Simulation summary

## TiWP2 in P-3m1, no. 164, (11-20) facet, 11.2 Å film
optB86b-vdW results
calculated bandgap energy: 0.0 eV

## Rh3Sn in Pm-3m, no. 221, (111) facet, 9.0 Å film
PBEsol results
calculated bandgap energy: 0.0 eV

## BiSb3Te6 in Imm2
HISS results
calculated bandgap energy: 0.0 eV
lab value: BiSb3Te6 (alloy, R-3m): band gap = 0.17 eV (FTIR absorption edge)

## magnesium polonide (MgPo) in F-43m, no. 216
r2SCAN results
calculated bandgap energy: 1.7 eV

## ZrTi3Ge2 in I4mm, (100) surface, 3.7 Å film
PBEsol results
calculated bandgap energy: 0.0 eV

## ordered Tl2S0.5Se0.5 in C2/m, no. 12
HSE06 results
calculated bandgap energy: 0.0 eV

## ScNiSn in P-62m, no. 189
r2SCAN results
calculated bandgap energy: 0.0 eV

## Na2PtO3 in C2/m, no. 12
DD-r2SCANH results
calculated bandgap energy: 3.6 eV

## Sc2Zn2O5 in P-3m1, no. 164
PBEsol results
calculated bandgap energy: 2.6 eV

## InNbO3 in R-3, no. 148, 2D form, 2 layers
r2SCAN+rVV10 results
calculated bandgap energy: 0.9 eV

## Pd2AuAg2In2 in C2/m, no. 12, (100) facet, 4.6 Å film
r2SCAN results
calculated bandgap energy: 0.0 eV

## HfZr2SiC4 in P3m1, no. 156
HSE06 results
calculated bandgap energy: 1.4 eV

## Na3Bi in P-3c1, (10-11) surface, 10.3 Å film
vdW-DF2 results
remark: doubtful: the gap is so narrow that the bands may be crossed or inverted
calculated bandgap energy: 0.1 eV
lab value: Na3Bi (bilayer (two triple layers), (001) oriented, P63/mmc): band gap = 0.41 eV (few layers, film, 2 layers, 5 K, scanning tunnelling spectroscopy)

## ScZrSnC in P-6m2, (11-20) surface, 8.3 Å film
PBEsol results
calculated bandgap energy: 0.0 eV

## W2Mo in Cmcm, no. 63
mTASK results
calculated bandgap energy: 0.0 eV

## EuGa in C2/m
HISS results
calculated bandgap energy: 0.0 eV

## ZrRh2 in Pnma, no. 62, (100) facet, 5.5 Å film
HSE06 results
calculated bandgap energy: 0.0 eV

## GaInSbAs in P1
r2SCAN0 results
calculated bandgap energy: 0.9 eV

## Zr3N2 in R3m, no. 160, (11-20) facet, 9.6 Å film
r2SCAN results
calculated bandgap energy: 0.0 eV

## ordered GaSe0.125S0.875 in Cm, no. 8
HSE06+D3(BJ) results
calculated bandgap energy: 2.3 eV

## Ba3TcO6 in C2/m, no. 12, (010) facet, 6.0 Å film
PBEsol+DMFT results
calculated bandgap energy: 0.0 eV

## BaIrGeO6 in P312, no. 149, (11-20) facet, 10.2 Å film
LDA results
remark: not the ground state
calculated bandgap energy: 0.0 eV

## MgTm in Pm-3m, no. 221
r2SCAN results
calculated bandgap energy: 0.0 eV

## PtNi2Cu3 in R-3m, no. 166
PBEsol+DMFT results
calculated bandgap energy: 0.0 eV